Simulation summary

| Compound | Symmetry | System | Method | Remark | Result | experimental value |
|---|---|---|---|---|---|---|
| Cr3Re | P4/mmm | - | PBEsol | - | ΔHf 0.04 eV/atom | - |
| BAs | - | free-standing 2D crystal | PBEsol | - | mean 2D Young's modulus 118.5 N/m | - |
| TiBr3 | - | free-standing 2D crystal, ε = +1.5% along the shortest lattice translation, zero transverse strain | PBEsol | - | mean nearest-neighbor separation 2.529 Å; thickness d from the bottommost to the topmost atom 3.061 Å; shortest Br–neighbor distance in the first coordination shell 2.511 Å; longest Br–neighbour distance in the first coordination sphere 2.583 Å | - |
| w-BN | P63mc | - | HSE06@PBE | - | theoretical smallest direct gap 9.991 eV | BN (hexagonal (layered), P63/mmc): smallest direct gap 6.42 eV (film, 300 K, photocurrent excitation spectroscopy) |
| Sr2FeOsO6 | P4/mmm | P4/mmm chemical order, 67% hetero-pairs | PBE | doubtful | net magnetic moment μ 0.52 Bohr magnetons per atom | - |
| SnGe4Si | Imm2 | +2% biaxial strain in the (001) plane, other dimensions held | PBE | doubtful | strain energy 7.831 meV per atom | - |
| Eu2RuGe3 | P63/mmc | - | PBE+U | - | net magnetic moment μ 2.37 Bohr magnetons per atom | - |
| Cs4TiSnCl12 | P4/mmm | - | LDA | - | theoretical smallest direct gap 2.236 eV | - |
| Mn2PCl | Cm | - | HSE06 | - | net magnetic moment μ 0.00 Bohr magnetons per atom | - |
| In10SbP3As6 | P1 | sheared by +3% between the [001] and [100] axes | revTPSS | doubtful: so small a gap may close between the k-points | theoretical band gap 0.02 eV | - |
| TiVCu2 | Pmm2 | - | PBE | - | N(E) within ~0.2 eV of EF 0.790 states/eV per atom; ⟨vF⟩ 3.271 10⁵ m/s | - |
| 2H-SiC | - | - | rev-vdW-DF2 | - | mean atomic volume 10.5 Å³/atom | volume 10.34 Å³/atom (diffraction) |
| fluorite-type LaH2 | - | - | rSCAN | - | ΔHf -0.75 eV/atom | formation enthalpy -207.5 kJ/mol |
| LiAsSe2 | P4/mmm | - | PBEsol | - | G_VRH 35.18 GPa; Hill-averaged Young's modulus 89.77 GPa; VRH Poisson's ratio 0.276; longitudinal wave speed cL in a polycrystal 4.682 km s⁻¹; S-wave velocity of the polycrystalline material 2.605 km s⁻¹; Debye characteristic temperature from elastic data 322.5 K | - |
| SnSb | P6/mmm | at 3 GPa | r²SCAN+SOC | - | N(E) within ~0.2 eV of EF 0.472 states/eV per atom; ⟨vF⟩ 14.16 10⁵ m/s | - |
| La4AgGaO8 | C2/m | - | SevenNet-0+D3(BJ) (machine-learned potential) | - | mean atomic volume 14.7 Å³/atom | - |